| compound | space group | case | method | V/N [Å3/atom] | experiment |
|---|---|---|---|---|---|
| hcp Pb | P63/mmc, hexagonal | initially HCP | DFT (r2SCAN) | 31.0 | volume 29.31 Å³/atom (diffraction) |
| Sn2Ge3C | Cm | - | DFT (r2SCAN) | 22.1 | - |
| HfPd6Zn | P4/mmm, tetragonal | - | hybrid DFT (HSE06) | 15.3 | - |
| MnAu2 | I4/mmm, tetragonal | - | PET-OMat-S (machine-learned potential) | 16.9 | - |
| Cd3BeSe4 | R3m, rhombohedral | - | DFT (PBEsol) | 25.2 | - |
| NbW2AlN4 | P3m1, trigonal | - | DFT (r2SCAN) | 11.7 | - |
| InSbSeTe2 | C2/m, monoclinic | uniaxial strain ∥ [010]: +3% | rVV10 | 31.8 | - |
| Na2CsNbO4 | I-42m | -1% biaxial strain in the (001) plane | DFT (r2SCAN) | 17.7 | - |
| Cd2Ag3 | Immm | - | AM05 | 17.9 | - |
| tetragonal CsO2 | I4/mmm | - | hybrid DFT (HSE06) | 23.6 | volume 24.55 Å³/atom (diffraction) |
| TaMn4Rh | F-43m, cubic | - | hybrid DFT (HSE06) | 11.9 | - |
| Fr2MoOBr5 | I4mm, tetragonal | - | DFT (PBEsol) | 34.1 | - |
| Ag2LiAsSe4 | I-4, tetragonal | - | r²SCAN+D3(BJ) | 24.6 | - |
| SrMg4Ge3 | P4/mmm, tetragonal | - | vdW-DF-C09 | 22.6 | - |
| Ba2BiSbO6 | R-3, rhombohedral | under biaxial strain of +1% in the (0001) plane | DFT (PBEsol) | 15.7 | unstrained Ba2BiSbO6 (R-3): volume 15.66 Å³/atom (diffraction) |
| LaSc2InN4 | Pmmm, orthorhombic | - | DFT (r2SCAN) | 13.6 | - |
| La4HfZr3Ge4 | C2/m, monoclinic | - | MACE-MPA-0 (machine-learned potential) | 25.7 | - |
| ScInGa2N4 | P3m1, trigonal | pressure: 1.5 GPa | BEEF-vdW | 13.6 | - |
| V7Pt | Im-3m | - | DFT (PBEsol) | 13.1 | - |
| LaOF | F-43m | - | optB88-vdW | 16.0 | LaOF (R-3m): volume 15.96 Å³/atom (diffraction) |
| Mg4Zn3O7 | I4/mmm, tetragonal | under biaxial strain of -1.5% in the (001) plane | DFT (PBEsol) | 9.4 | - |
| MgSc2SnO6 | R3, rhombohedral | pressure: 8 GPa | DFT (r2SCAN) | 11.0 | - |
| Ta3Ir5 | Amm2, orthorhombic | - | OFR2 | 15.3 | - |
| Cs2KRbCa4Sb4 | I4mm, tetragonal | - | DFT (PBEsol) | 40.5 | - |
| CsRbAl2S4 | C2 | - | DFT (PBEsol) | 29.0 | - |
| TiAuIn | F-43m | +2% biaxial strain in the (001) plane | DFT (r2SCAN) | 21.1 | - |
| NbSbS | Immm | - | hybrid DFT (HSE06) | 19.8 | - |
| CdHg6Se7 | R3m, rhombohedral | - | PBEsol0 | 28.2 | - |
| cubic perovskite CaFeO3 | - | - | PET-OMat-S (machine-learned potential) | 11.2 | - |
| Ga4AlSb4As | I-4m2, tetragonal | - | MS0 | 27.8 | - |
| Te2O3F2 | P-1, triclinic | under biaxial strain of -1% in the (001) plane | PET-MAD-S 1.6+D3(BJ) (machine-learned potential) | 13.9 | - |
| TiPd2 | I4/mmm, tetragonal | uniaxial strain ∥ [100]: +3% | hybrid DFT (HSE06) | 15.1 | - |